Computed values

HSE06 hybrid DFT run on Fe2Pd3Pt3 (No. 69) finished: DOS near EF (about ±0.4 eV) = 0.515 states/eV per atom, maximum site-projected spin moment = 3.906 μ_B
MACE-MPA-0 (machine-learned potential) run on Ba2ZnWO6 (Fm-3m) finished: volume = 14.1 Å3/atom [measured: volume 13.37 Å³/atom (diffraction)]
r2SCAN meta-GGA run on CuMoFe2Pt4 (No. 123), under biaxial strain of -0.75% in the (001) plane finished: volume = 14.0 Å3/atom
DFT (PBEsol) run on Mg2Hf2Pt4SbAs3 (No. 5), under biaxial strain of -1.6% in the (001) plane finished: total energy per atom referenced to zero strain = 6.229 meV atom⁻¹, half-trace of the in-plane stress tensor (compression negative) = -3.281 GPa
PBEsol+SOC run on Ni4Rh (No. 87) finished: DOS near EF (about ±0.2 eV) = 1.439 states/eV per atom, maximum site-projected spin moment = 0.739 μ_B, max. abs. orbital moment on a single atom = 0.049 μ_B
PET-OMat-S+D3(BJ) (machine-learned potential) run on As2O3 (No. 160), -3% [1-100] uniaxial strain (remark: doubtful: it relaxed to a cell whose proportions differ from the given one's by over 8%) finished: total energy per atom referenced to zero strain = 5.558 meV atom⁻¹, uniaxial stress (+ tensile, − compressive) = -3.249 GPa
PET-OMat-S (machine-learned potential) run on LiAgHgSnS3Te (No. 9) finished: volume = 26.7 Å3/atom
HSE06+D3 run on C8H12S4 (No. 2), P = 4.5 GPa (remark: doubtful) finished: hole effective mass (harmonic mean over directions) = 2.292 m_0
r2SCAN meta-GGA run on Rb2InBr4Cl (I4mm) (remark: doubtful) finished: hole effective mass (harmonic mean over directions) = 1.550 m_0
r2SCAN meta-GGA run on LaNi12B6 (R-3m) (remark: without LO-TO splitting) finished: maximum zone-center phonon frequency (no LO-TO splitting) = 621 cm^-1
HSE12 run on HfZr2Ag (No. 123) finished: calculated E_gap = 0.00 eV
rev-vdW-DF2 run on SnSe2 (No. 166) finished: lattice parameter a = 3.863 angstrom, c lattice constant = 36.54 angstrom, volumetric mass density = 5.836 g/cm³, nearest-neighbor distance averaged over all atoms = 2.748 angstrom [measured: SnSe2 (trigonal, P-3m1): density 6.01 g/cm³]
PBEsol+D3(BJ) run on Ga2Al2PAs3 (No. 156), -1% [0001] uniaxial strain finished: volume = 21.6 Å3/atom
OFR2 run on Cu3AgPb2Te6 (No. 1) finished: DOS near EF (about ±0.4 eV) = 0.541 states/eV per atom
DFT (PBEsol) run on Sc2CuC2 (No. 12) finished: real part of the complex refractive index at 193 nm = 1.577, extinction coefficient κ (λ = 193 nm) = 1.615
r2SCAN meta-GGA run on Cs2CeCl6 (No. 164) finished: Voigt–Reuss–Hill shear modulus = 7.43 GPa, modulus of elasticity (Hill average) = 19.12 GPa, stiffness matrix element C11 = 27.67 GPa, stiffness matrix element C12 = 10.70 GPa, stiffness matrix element C13 = 8.83 GPa
r2SCAN meta-GGA run on AgCuAl2S4 (I-42m) finished: volume = 19.6 Å3/atom
HSE06 hybrid DFT run on Zr2SiGeO8 (No. 119) finished: ΔEf = -3.02 eV/atom
r2SCAN meta-GGA run on L12 Pt3Sn (Pm-3m), +1% uniaxial strain along [111] finished: volume = 16.4 Å3/atom [measured: unstrained Pt3Sn (Pm-3m): volume 16.00 Å³/atom (diffraction)]
HSE06+D3(BJ) run on CH4N2S (No. 18) finished: calculated E_gap = 4.23 eV
DFT (PBEsol) run on RbYIn2Cl6 (No. 146) finished: ΔEf = -1.66 eV/atom
r2SCAN+rVV10 run on Mn3Sn (No. 225), -4.5% [001] uniaxial strain (remark: not the ground state) finished: net magnetic moment μ = 2.73 Bohr magnetons per atom
r2SCAN meta-GGA run on NaLaIn2I6 (R3) finished: ΔEf = -1.34 eV/atom
HSE06 hybrid DFT run on Mg2HgSSe2 (No. 36) finished: calculated E_gap = 2.58 eV
PBEsol+D3(BJ) run on Cs2N3Cl (P4/mbm) finished: calculated minimum direct band gap = 3.850 eV
HSE06 hybrid DFT run on Na2NiCl5 (I4mm) (remark: doubtful: it relaxed to a cell whose proportions differ from the given one's by over 8%) finished: ΔEf = -1.27 eV/atom
r2SCAN meta-GGA run on TiAlN2 (No. 8) finished: ΔEf = -1.57 eV/atom
PET-MAD-S 1.6 (machine-learned potential) run on Ga2B4N3P3 (No. 156) finished: ΔEf = -0.28 eV/atom
DFT (PBEsol) run on D022 TaPd3 finished: bulk modulus K = 240 GPa
DFT-LDA run on Ti2MoPt (No. 123) finished: DOS near EF (about ±0.2 eV) = 0.677 states/eV per atom
rSCAN run on PbCa3O4 (No. 221) finished: ΔEf = -2.61 eV/atom
DFT-LDA run on Cr3Co (Pm-3n), +1.6% uniaxial strain along [001], other dimensions held (remark: doubtful) finished: E_MAE (easy axis > 0) = -0.003 meV atom⁻¹, uniaxial magnetocrystalline anisotropy constant Ku (positive for easy axis) = -0.048 MJ/m³, orbital moment of the most magnetic element = 0.022 μ_B, total energy per atom referenced to zero strain = 4.285 meV atom⁻¹, uniaxial stress (+ tensile, − compressive) = 8.058 GPa